First-principles data

compound	symmetry	experiment	theory	volume [Å³ per atom]
monoclinic Cs$_{3}$N$_{3}$Te	#8	-	r²SCAN	39.5
tetragonal Cl$_{8}$F$_{55}$ISn$_{16}$	#99	-	r²SCAN+rVV10	17.0
orthorhombic HfPdSi	#62	volume 16.05 Å³/atom (diffraction)	GGA-PBE	16.3
monoclinic Au$_{5}$Ho$_{2}$	#12	-	GGA-PBE	20.4
rhombohedral AsGeTe	#160	-	r²SCAN+D4	26.8
trigonal As$_{2}$CaRh$_{2}$	#154	-	r²SCAN	19.6
monoclinic CoO$_{4}$Sr$_{3}$	#15	-	r²SCAN+U	15.7
rhombohedral Ca$_{2}$MgMoO$_{6}$	#146	-	r²SCANh	12.3
orthorhombic NbNi$_{6}$Sb	#25	-	r²SCAN	12.3
hexagonal Cs$_{2}$HfF$_{6}$ (cesium hexafluorohafnate)	#186	Cs2HfF6 (P-3m1): volume 19.65 Å³/atom (diffraction)	r²SCAN	20.5
monoclinic BrH$_{3}$N	#8	-	r²SCAN+D4	17.4
orthorhombic EuInPt$_{2}$	#62	-	GGA-PBE	22.5
tetragonal AlTe$_{2}$Tl	#140	-	r²SCAN	32.0
Li2CeN2	P-3m1	-	r²SCAN	12.0
hexagonal CuLuS$_{2}$	#186	CuLuS2 (Pnma): volume 20.06 Å³/atom (diffraction)	HSEsol	19.2
rhombohedral RbTaF$_{6}$ (rubidium hexafluorotantalate)	#148	-	r²SCAN	16.3
rhombohedral Ag$_{2}$MgNd	#166	-	r²SCAN	22.6
SbAsO3	R3	SbAsO3 (P21/c): volume 16.33 Å³/atom (diffraction)	r²SCAN+rVV10	18.4
orthorhombic As$_{3}$BaLi$_{2}$Mn$_{2}$	#36	-	r²SCAN	22.0
BaPtSe3	P63/mmc	-	r²SCAN	27.0
MnThTe3	Cmcm	-	r²SCAN+rVV10	29.5
monoclinic CrFeO$_{5}$Si	#15	-	PBE+U	11.4
trigonal As$_{2}$Li$_{2}$Ta	#164	-	r²SCAN	17.1
tetragonal CrIr	#123	-	GGA-PBE	13.9